Calculated properties

SnBr4·5H2O [C2/c] by r2SCAN+rVV10 -> volume 13 Å³ per atom [measured: volume = 13.80 Å³/atom (100 K, diffraction)]
triclinic Cr₂WF₈ [P1̄] by r2SCAN+U -> volume 13 Å³ per atom
monoclinic lanthanum oxide hydroxide (LaO(OH)) [P2₁/m] by r2SCAN meta-GGA -> volume 13 Å³ per atom
orthorhombic Ba₂LaSnS₅ [Cmc2₁] by r2SCAN+rVV10 -> volume 28 Å³ per atom
LiPa2UO8 [F222] by r2SCAN meta-GGA -> volume 13 Å³ per atom
Ca4RhCu [C2/c] by r2SCAN meta-GGA -> volume 28 Å³ per atom
tetragonal Pb(AsF₆)₂ [P4̄m2] by r2SCAN+rVV10 -> volume 15 Å³ per atom
orthorhombic Y₃Au₄Si₄ [Immm] by r2SCAN meta-GGA -> volume 20 Å³ per atom
Na5Al3F14 [P4/mnc] by r2SCAN meta-GGA -> volume 11 Å³ per atom [measured: volume = 11.63 Å³/atom (diffraction)]
hexagonal Sr₂Pd₃Zn [P6₃/mmc] by r2SCAN meta-GGA -> volume 20 Å³ per atom
monoclinic La₆FeAu₂ [P2₁/c] by r2SCAN meta-GGA -> volume 31 Å³ per atom
Y2Co15Al2 [R-3m] by r2SCAN meta-GGA -> volume 13 Å³ per atom